We ran DFT-LDA on trigonal SnTiSe4 [P-3m1, #164] (remark: without LO-TO splitting) and found that its highest Γ-point phonon frequency is 277 1/cm. When GeSi2N4 [Pm] is calculated with GFN1-xTB (tight binding), the V/N is 12 Å³/atom. When tetragonal ZnHg2N2 [I4/mmm, #139] is calculated with GGA-PBE, the E_form is 0.6 eV/atom. We ran vdW-DF-cx on fluorite-type CuAl2 and found that its DOS within ~0.2 eV of EF is 0.282 states/eV per atom and its average Fermi velocity is 11.45 10⁵ m/s. When monoclinic GaInPAs [Cm, #8] (biaxially strained by -3% in the (001) plane) is calculated with PET-OMat-S (machine-learned potential), the V/N is 24 Å³/atom. We ran rigid-ion Morse (force field) on tetragonal SnZn4SiO8 [I-4, #82] (remark: without LO-TO splitting) and found that its highest Γ-point phonon frequency is 846 1/cm. When a sheet of InSe is calculated with r²SCAN, the IP is 6.2 eV. We ran GGA-PBEsol on tetragonal BiNaS2 [I41/amd, #141] and found that its theoretical Eg is 0.8 eV. In experiments on BiNaS2 (alloy, Fm-3m), the band gap is 1.4 eV (nanostructure, optical absorption).